Computed values

Crystal & Symmetry & System & Functional & Result & expt. \\
\hline
Sr$_{2}$HfSnO$_{6}$ & P4/mmm & external pressure of 3 GPa & DFT-LDA & a-axis lattice constant 5.679 angstrom; lattice parameter c 4.039 angstrom; calculated density 7.245 g cm⁻³; mean nearest-neighbor separation 2.175 angstrom; minimum first-shell distance around O 2.004 angstrom; largest O–ligand distance in the first coordination shell 2.020 angstrom & - \\
PdAu$_{7}$ & Fm$\bar{3}$m & - & DFT (PBE) & a-axis lattice constant 8.256 angstrom; calculated density 17.53 g cm⁻³; mean nearest-neighbor separation 2.919 angstrom & - \\
InAl$_{3}$O$_{6}$ & Cm & +1.6% biaxial strain parallel to (010) & r2SCAN meta-GGA & a-axis lattice constant 12.45 angstrom; b 3.013 angstrom; lattice parameter c 5.906 angstrom; calculated density 4.488 g cm⁻³; mean nearest-neighbor separation 1.826 angstrom; minimum first-shell distance around O 1.751 angstrom & - \\
CuIn2Se3Br & P1 & +2% uniaxial strain along [100] & DFT (PBE) & a-axis lattice constant 5.983 angstrom; b 5.944 angstrom; lattice parameter c 7.106 angstrom; calculated density 4.876 g cm⁻³; mean nearest-neighbor separation 2.500 angstrom; minimum first-shell distance around Br 2.745 angstrom & - \\
Ni$_{2}$GeSi & P2$_{1}$/m & - & DFT (PBE) & a-axis lattice constant 5.287 angstrom; b 3.409 angstrom; lattice parameter c 5.765 angstrom; calculated density 6.971 g cm⁻³; mean nearest-neighbor separation 2.316 angstrom; angle between the a and c axes of the conventional cell 90.03 degrees & - \\
PbCd$_{2}$S$_{3}$ & Cc & ε_[010] = -3.6%, uniaxial & DFT (PBEsol) & a-axis lattice constant 7.617 angstrom; b 13.10 angstrom; lattice parameter c 7.047 angstrom; calculated density 5.388 g cm⁻³; mean nearest-neighbor separation 2.552 angstrom; minimum first-shell distance around Cd 2.508 angstrom & - \\
β-Si3N4 & P63/m & at 10 GPa & r2SCAN meta-GGA & a-axis lattice constant 7.509 angstrom; lattice parameter c 2.872 angstrom; calculated density 3.322 g cm⁻³; mean nearest-neighbor separation 1.711 angstrom; minimum first-shell distance around Si 1.709 angstrom; largest Si–ligand distance in the first coordination shell 1.715 angstrom & Si3N4 (β, P63/m) at ambient pressure: a = 7.608, c = 2.91 Å, density 3200 kg/m³ \\
Hf$_{3}$ZrSe$_{8}$ & - & sheet & DFT (PBE) & a-axis lattice constant 7.555 angstrom; mean nearest-neighbor separation 2.686 angstrom; vertical distance between the top and bottom atoms 3.152 angstrom; minimum first-shell distance around Hf 2.684 angstrom; largest Hf–ligand distance in the first coordination shell 2.688 angstrom & - \\
La2YLuO6 & P21/c & +3% biaxial strain in the (001) plane & DFT (PBE) & a-axis lattice constant 6.037 angstrom; b 6.240 angstrom; lattice parameter c 10.24 angstrom; calculated density 6.808 g cm⁻³; mean nearest-neighbor separation 2.271 angstrom; minimum first-shell distance around O 2.207 angstrom & - \\
RbOs$_{2}$O$_{6}$ beta-pyrochlore & - & - & DFT (PBEsol) & a-axis lattice constant 10.12 angstrom; calculated density 7.210 g cm⁻³; mean nearest-neighbor separation 2.042 angstrom; minimum first-shell distance around Rb 3.137 angstrom; largest Rb–ligand distance in the first coordination shell 3.137 angstrom & a = 10.114 Å (300 K, diffraction) \\
BaSrTi$_{2}$O$_{6}$ & P4mm & +2% biaxial strain parallel to (110) & DFT (PBEsol) & a-axis lattice constant 3.948 angstrom; lattice parameter c 8.103 angstrom; calculated density 5.482 g cm⁻³; mean nearest-neighbor separation 2.069 angstrom; minimum first-shell distance around O 1.813 angstrom; largest O–ligand distance in the first coordination shell 2.130 angstrom & - \\
NiAs-type ZrTe & - & - & DFT (PBE) & a-axis lattice constant 3.756 angstrom; lattice parameter c 7.927 angstrom; calculated density 7.505 g cm⁻³; mean nearest-neighbor separation 2.938 angstrom & a = 3.953, c = 6.647 Å (NiAs type) \\